First-principles data

Our DFT code (PBEsol) gives Ru: the Ru(0001) surface with 1 B and 2 C added, structure 90a29c an energy from the start of -0.57 eV.
VASP (PBEsol with hybrid band edges) predicts that the 4H polytype of SiC containing 10^20.7 Al dopant atoms/cm³ after 2000 °C growth in a 10^−1 bar hydrogen ambient with anion share 1 followed by annealing at 1200 °C (remark: hydrogen from H2 or its compound with the anion, whichever gives it the lower chemical potential) has a log10 of the holes per cm³ of 18.29, an acceptor level of 0.354 eV, a log10 of the compensating charge per cm³ of 19.3 and a supersaturation of 0.431 eV.
Our DFT code (PBEsol) predicts that GaN: the GaN(10−10) surface with 2 Cl and 1 H added, structure 32e51a has an energy from the start of 2.25 eV.
PBE gives Pt2Cs in Fd-3m an energy of formation of 0.1 eV/atom.
VASP (PBEsol, Makov-Payne) predicts that the O point defect in the Al24Ga24N48 host has a (+/−) depth of -0.345 eV, a correlation energy U of 0.775 eV and an optical ionisation energy of 0.868 eV.
G₀W₀@r2SCAN gives columbite-type tin dioxide (start: r²SCAN) a least direct gap by G0W0 from r2SCAN of 3.69 eV and an excess of the least direct gap over the band gap by G0W0 from r2SCAN of 0.00 eV. When SnO2 (Pbcn) is measured, the band gap is 3.74 eV (film, optical transmission).
DD-RSH-CAM gives rhombohedral copper scandium oxide a computed band gap by DD-RSH-CAM of 4.66 eV. As measured, CuScO2 (R-3m) has an optical gap of 3.88 eV (3-layer polytype, powder, UV-vis absorption spectra).
Our DFT code (PBEsol) gives TiN: the TiN(001) surface with 2 O, 1 W and 3 H added, structure a3b458 an energy from the start of 1.01 eV.
PBE predicts that CuBaLiGe in P21/m has a density of 4.97 g/cm³, an energy above competing phases of 22 meV/atom, a cohesive energy of 3.02 eV/atom and a states at Fermi level of 0.40 per eV per atom.
r2SCAN gives SiAs2O7 in P63/m a net moment of 0.0 μB/atom.
HSE06 gives boron nitride in P63/mmc a computed band gap of 4.8 eV. In experiments on it, the band gap is 5.95 eV (hexagonal, single crystal, direct).
VASP (PBE+U) predicts that Ba in 10 nm of Ga20In16N36 has a level above the valence edge of 1.021 eV, a barrier to electron capture of 0.0597 eV, a log10 of the SRH lifetime of -9.36 s and an internal quantum efficiency at 1000 A/cm² of 1.12 %.
PBE gives NbN on 1.4 nm HfO2 and 0.8 nm SiO2, cap plane with 1 Sc, oxygen plane with 3 N, contact plane with 4 W, second plane with 4 C a work of separation of 7.18 J/m².
r2SCAN+rVV10 predicts that the MnP-type palladium monogermanide (011) surface in Pnma has a surface energy of 1.3 J/m2.
RPBE gives the IrLuSb (111) surface in F-43m an energy of CH4's fragments side by side in RPBE of 0.05 eV.
the study of a defect (r2SCAN, against HSE06's band edges) gives the H_i defect in PbHgP14 in Pnma a formation energy of interstitial H⁺ at the valence-band top of 0.27 eV and a defect's formation energy in mid-gap, under the growth that favours it of 1.28 eV.
r2SCAN gives NaLa8H8S6 in R-3m a net moment of 0.0 μB/atom.
r2SCAN gives NiThC2 in Amm2 an energy of formation of -0.3 eV/atom.
rev-vdW-DF2 predicts that BePb6I14 in R3 has an energy of formation of -0.6 eV/atom.
an estimate of Eu²⁺'s light (r2SCAN+U ΔSCF and a learned potential's force constants, scaled to measurement) predicts that AlK3O3 in C2/m has an estimated energy of Eu²⁺'s 5d-4f emission of 2.12 eV.
r2SCAN predicts that the PtEr2 (112) surface in Pnma has a surface energy of 1.3 J/m2.
r2SCAN predicts that cesium hexafluorosilicate in Fm-3m has a volume of 19 Å³/atom. Measurements on it find a volume of 19.52 Å³/atom (diffraction).
PBE predicts that LaTiNb3 in P4/nmm (no spin) has a density of 7.30 g/cm³, a cohesive energy of 6.01 eV/atom and a states at Fermi level of 1.67 per eV per atom.
r2SCAN+rVV10 predicts that BaSrCu4Se4 in Pmn21 has a computed band gap of 0.9 eV.
r2SCAN gives Cu5CaSb in P4/nmm a volume of 16 Å³/atom.
RPBE predicts that the (111) surface of LuPdAu2 in P4/mmm (remark: relaxed again to a volume 9% larger than its try's) has an adsorption energy of C by RPBE of 4.23 eV, an adsorption energy of CH3 by RPBE of 1.10 eV and an adsorption energy of C less that of CH3 by RPBE of 3.12 eV.
r2SCAN predicts that the PtNiY2 (110) surface in Fm-3m (treated as non-magnetic) has a work function of 3.2 eV.
Our DFT code (PBEsol) gives Si: the Si(001) surface with 1 C, 2 F and 1 H added, and 1 Si removed, structure d996ce an energy from the start of -4.36 eV.
r2SCAN+rVV10 predicts that Ba3PN in P21/c has an energy of formation of -1.0 eV/atom.
r2SCAN+rVV10 predicts that lead monobromide in I4/mmm has a net moment of 0.0 μB/atom.
VASP (PBEsol with hybrid band edges) predicts that a crystal of SnS with sodium doping of 10^18.7 per cm³, thermally annealed at 250 °C following 300 °C growth at anion share 1 under hydrogen at 10^0 bar (remark: hydrogen from H2 or its compound with the anion, whichever gives it the lower chemical potential; an upper limit) has a log10 of the compensating charge per cm³ of 12.
r2SCAN gives BaPt2Al2 in I4/mmm a density of 8.90 g/cm³, a cohesive energy of 5.11 eV/atom and a states at Fermi level of 0.41 per eV per atom.